* Li2 Sn1 Te4 Zn1 in I-42m, no. 121, face: (0 0 1): r2SCAN (remark: with most of the surface rearranged) weighted surface energy of the Wulff shape 0.34 J m⁻², surface area fraction of the dominant form on the equilibrium crystal shape 36 %, particle flatness (Wulff model) 1.01, elongation of the crystal's equilibrium form 1, sphericity of the Wulff shape 0.96, formation energy E_f of 5 nm NPs -0.577 eV/atom
* YInS3 in P21/m: HSE06+D3 volume per atom 26.2 Å³ per atom
* Be5 Ti4 Zr1 in P4/mmm, no. 123: r2SCAN formation energy from the elements -0.14 eV/atom
* NaSi in C2/c, (100) surface: r2SCAN+rVV10 E_vac − E_VBM 3.28 eV
* As2 Ba1 Cu6 in P4/mmm, no. 123: PBEsol calculated density 7.54 g cm⁻³, density of states at the Fermi level 0.35 per eV per atom
* O56 Sb1 Se7 Te16 in Cm, no. 8: HSE06+D3 net magnetization 0.00 μB/atom
* Ta3V7Si6 in P-62m: r2SCAN calculated density 7.97 g cm⁻³, decomposition energy ΔEd (compound minus competing phases) 21 meV per atom, E_coh 5.91 eV/atom, density of states at the Fermi level 0.54 per eV per atom
* Y6SbS4 in C2/m: r2SCAN formation energy from the elements -1.87 eV/atom
* In2 Sc1 in Cmmm, no. 65: r2SCAN+rVV10 theoretical energy gap 0.00 eV
* Mn24 Ni5 in C2, no. 5: r2SCAN largest atom-resolved magnetic moment 3.57 μB, magnetisation μ0M 0.00 T, magnitude of the spin polarisation P at the Fermi energy 0.00 %
* fresnoite (Ba2TiSi2O8): r2SCAN modulus of rigidity (G) 41 GPa, E-modulus 106 GPa [expt.: shear modulus 43.3 GPa (fresnoite, 298 K, isotropic average)]
* AgCdInS3 in I-42d, (110) surface: r2SCAN+rVV10 γ_surf 0.57 J m⁻²
* tephroite (Mn2SiO4): HSE06 HSE06 bulk modulus 126 GPa, shear modulus (HSE06) 52 GPa, HSE06 Young's modulus 136 GPa [expt.: bulk modulus 129 GPa, shear modulus 54 GPa (olivine, single crystal, 298 K, isotropic average)]
* orthorhombic perovskite SmScO3: HSE06 (remark: 4f levels left out) theoretical energy gap 6.23 eV [expt.: SmScO3 (Pnma): band gap 5.55 eV (film, ellipsometry)]
* Ta1 Te3 in Cmcm, no. 63: r2SCAN+D4 theoretical energy gap 0.00 eV
* CuCd2GaTe4 in I-42m, neutral Te vacancy: r2SCAN change in net magnetic moment per vacancy 0.00 μB
* Au4 Sc1(121) in I4/m, no. 87: r2SCAN γ_surf 1.19 J m⁻²
* Ba3SnO5 in I4/mcm: r2SCAN volume per atom 18.5 Å³ per atom
* Bi1 O8 Sr6 in Fm-3m, no. 225: r2SCAN volume per atom 17.9 Å³ per atom
* TlIn9Sn2 in P6/mmm: r2SCAN+rVV10 formation energy from the elements 0.03 eV/atom
* TlY7Ta24N48 in Cm: r2SCANh net magnetization 0.00 μB/atom
* Be1 P2 Si1 in I-42d, no. 122: DD-r2SCANH smallest vertical gap relative to the band gap Eg, both from DD-r2SCANH 0.00 eV
* Ca1 Co1 La2 O6 in P2_1/c, no. 14: r2SCAN bulk modulus 151 GPa
* rhombohedral PbNb2O6 in R3m, no. 160: G0W0@r2SCAN (with r2SCAN's spin-orbit coupling added) theoretical minimum direct band gap (G0W0+SOC) 4.24 eV, lowest direct bandgap relative to the fundamental bandgap (one-shot GW with spin-orbit interaction) 0.03 eV